Computed values

Q: What does DFT-r2SCAN give for the (010) surface of TiRuO4 (Cmmm) (6.6 Å film)?
A: The surface energy per unit area is 0.6 J/m².

Q: What does HSE06@PBE give for a two-dimensional crystal of rhombohedral InGaS2 (R3m) (2L)?
A: The computed band gap Eg is 2.3 eV.

Task: estimate the DFT (LDA) result for monoclinic Ru2GeSi(001) surface (P21) (9.7-Å-thick slab).
Answer: electron work function 4.8 eV

Q: What does PW91 give for bismuth on the silicon site (Bi_Si) in hexagonal SrAlSi (P-6m2) (1 of 8 replaced)?
A: The substitution energy E_sub is 0.8 eV.

Q: What does MACE-MPA-0 (machine-learned potential) give for hexagonal NiSe (P63/mmc)?
A: The V/N is 16 Å³/atom.
When NiSe (P63/mmc) is measured, the volume is 15.51 Å³/atom (diffraction).

Task: estimate the DFT-PBEsol result for silicon on the gallium site (Si_Ga) (site 3 of 3) in orthorhombic Ti3Mo3Ga4 (Amm2) (with 25% silicon).
Answer: cell parameter a 3.357 Å, cell length b 9.420 Å, lattice parameter c 9.520 Å, average bond length at the dopant site (9 nearest neighbors) 2.547 Å and ΔV_atom/V_atom -1.491 %

Q: What does PET-OMAD-S+D3(BJ) (machine-learned potential) give for a two-dimensional crystal of trigonal Mg3ICl5 (P31m) (2L)?
A: The cleaving energy is 0.3 J/m².

Task: estimate the MACE-MPA-0+D3(BJ) (machine-learned potential) result for rhombohedral YInO3 (R32).
Answer: Voigt–Reuss–Hill shear modulus 55.70 GPa, VRH Young's modulus 148.6 GPa, single-crystal elastic constant C11 248.0 GPa, single-crystal elastic constant C12 132.8 GPa, single-crystal elastic constant C13 108.2 GPa and single-crystal elastic constant C33 179.6 GPa

Task: estimate the PBEsol0 result for C substituting for N (next to 2 Al) in YScAl4N6 (Cm) (16.7% C) (remark: doubtful).
Answer: computed largest spacing between adjacent energy levels near the Fermi level 1.521 eV

Task: estimate the rev-vdW-DF2 result for cubic Cu(311) surface (Fm-3m) (14.0-Å-thick slab).
Answer: near-Fermi-level density of states (DOS, window half-width ≈ 0.2 eV) 0.313 states/eV per atom

Task: estimate the DFT-PBE result for a neutral O vacancy (site 4 of 8) in HfZr2GeO8 (Pm) (24-atom cell, from the pure elements) (remark: doubtful: it includes the strain energy of another functional's geometry).
Answer: E_form 3.1 eV

Q: What does rSCAN give for the (010) surface of thenardite (Na2SO4) (Fddd) (4.9 Å film)?
A: The ionization energy is 6.8 eV.